{"formula": "PbSn", "sg": "Pmma", "xc": "PET-OMat-S (machine-learned potential)", "atomic volume [Å^3/atom]": 40}
{"formula": "CdO3Zn2", "sg": "R3, No. 146", "xc": "GGA-PBEsol", "atomic volume [Å^3/atom]": 13}
{"formula": "Hg4STe3", "sg": "P-43m, No. 215", "xc": "Stillinger-Weber (force field)", "atomic volume [Å^3/atom]": 31}
{"formula": "K2RhF6 (potassium hexafluororhodate(IV))", "sg": "P-3m1, No. 164", "xc": "GGA-PBEsol", "atomic volume [Å^3/atom]": 15}
{"formula": "Ge2Si2TaTi", "sg": "F222, No. 22", "xc": "GGA-PBEsol", "atomic volume [Å^3/atom]": 15}
{"formula": "AsGa2P", "sg": "Cm, No. 8", "xc": "PET-MAD-S 1.6 (machine-learned potential)", "atomic volume [Å^3/atom]": 21}
{"formula": "zinc-blende cadmium(II) sulfide", "xc": "GGA-PBE", "atomic volume [Å^3/atom]": 26, "lab value": "volume = 24.81 Å³/atom (diffraction)"}
{"formula": "CoFeMn", "sg": "I4mm, No. 107", "xc": "PET-OMat-S (machine-learned potential)", "atomic volume [Å^3/atom]": 11}